formula & space group & method & volume per atom [Å³ per atom] & expt. \\
\hline
K₄CaZnSe₄ & I222 & DFT (r2SCAN) & 32.2 & - \\
AcN (actinium mononitride) & P6₃mc & hybrid DFT (HSE06) & 24.7 & - \\
Ca₂PbO₄ (dicalcium lead tetraoxide) & Pbam & DFT (r2SCAN) & 13.8 & volume 13.73 Å³/atom (diffraction) \\
ZrO₂ (zirconium(IV) oxide) & Pbcm & DFT (r2SCAN) & 11.1 & ZrO2 (P21/c): volume 11.73 Å³/atom (298 K, diffraction) \\
zincblende germanium carbide & - & DFT (r2SCAN) & 11.9 & - \\
Lu₃Si₅H & P6̄2m & DFT (r2SCAN) & 16.7 & - \\
palmierite-type potassium strontium sulfate & - & DFT (r2SCAN) & 13.8 & - \\
Li₂PtAu & I4/mmm & DFT (PBEsol) & 13.8 & - \\
NaLuF₄ (sodium lutetium tetrafluoride) & Cmc2₁ & DFT (r2SCAN) & 16.7 & - \\
Sr₂ScPO₂ & I4/mmm & hybrid DFT (HSE06) & 18.1 & - \\
Na₂Li₄Br₃Cl₃ & P4mm & DFT (r2SCAN) & 20.8 & - \\
CuCrO₂ (copper(I) chromite) & I4₁/amd & r2SCAN+U & 10.1 & CuCrO2 (R-3m): volume 10.91 Å³/atom (diffraction) \\